## MoW2Al [Imm2]
r²SCAN+rVV10 results
calculated bandgap: 0.0 eV

## In2GaAsP2 [Cc]
HSE06+D3(BJ) results
calculated bandgap: 1.5 eV

## SnGe3AsS2Cl [Pm], sheet, 1 layer
LDA results
remark: doubtful: the gap is so narrow that the bands may be crossed or inverted
calculated bandgap: 0.1 eV

## TaWCN [Cm]
rSCAN results
calculated bandgap: 0.0 eV

## YScInN3 [I4mm], (110) surface, 4.7 Å thick film
LDA results
calculated bandgap: 0.6 eV

## SnGeSi [Imm2], (100) surface, d_slab = 6.2 Å, hydrogen termination
r2SCAN results
calculated bandgap: 1.5 eV

## In4Ga3AlN8 [Pm]
LDA results
calculated bandgap: 0.6 eV

## PbSbAsO6 [P312]
HSE06 results
calculated bandgap: 3.2 eV

## rutile-type zirconium dioxide [P4_2/mnm], (100) surface, 7.4 Å thick film
HSE06@PBE results
calculated bandgap: 5.4 eV
lab value: ZrO2 (phase not stated): band gap 5.8 eV (gate oxide)

## PdS (palladium sulfide) [P4_2/mmc]
PBEsol results
calculated bandgap: 0.0 eV
lab value: PdS (P42/m): band gap 1.6 eV

## Na4Li2CdBr8 [I4/mmm]
PBEsol results
calculated bandgap: 3.3 eV

## α-quartz SiO2 [P3221], (0001) surface, 7.3 Å film
HSE06 results
calculated bandgap: 5.4 eV
lab value: bulk SiO2 (quartz, P3121): band gap 9.0 eV (approximate)

## CuAu-type PtNi, (110) surface, 5.7 Å thick film
PBEsol results
calculated bandgap: 0.0 eV
lab value: bulk Pt0.5Ni0.5 (alloy, disordered fcc, Fm-3m): band gap 0 eV (a metal, no gap)

## ZrNb3C2N2 [P3m1], (11-20) surface, 4.6 Å thick film
PBEsol results
calculated bandgap: 0.0 eV

## SnBiSbTe4 [R3m], sheet, 1 layer
rev-vdW-DF2 results
calculated bandgap: 0.7 eV

## LiH [Fm-3m], (110) surface, 14.2 Å film
r2SCAN results
calculated bandgap: 3.6 eV

## InAlN2 [I-42d], (110) surface, 6.6 Å film
HSE06 results
calculated bandgap: 2.2 eV
lab value: Al0.5In0.5N (alloy, wurtzite, P63mc): optical gap 2.56 eV (film, sputtered on sapphire, degenerate n-type 10^20-10^21 cm-3, Burstein-Moss shifted)

## LiSi2N3 [Cmc2_1], (110) surface, 9.2 Å thick film
HSE06@PBE results
calculated bandgap: 4.9 eV
lab value: bulk LiSi2N3 (Cmc21): band gap 6.4 eV (powder)

## Cs2PdC2 [P-3m1]
HSE06@PBE results
calculated bandgap: 2.7 eV

## HfSnGeSiO8 [C2]
r2SCAN results
calculated bandgap: 4.0 eV

## cubic cesium lead bromide
r2SCAN results
calculated bandgap: 2.1 eV

## Pt3Te2 [I4/mmm]
PBE results
calculated bandgap: 0.0 eV

## cubic indium nitride, (110) surface, 8.9 Å thick film
HSEsol results
calculated bandgap: 1.1 eV
lab value: bulk InN (zincblende, F-43m): band gap 0.61 eV (direct)

## GaAlSb2 [P-4m2]
PBEsol results
calculated bandgap: 0.4 eV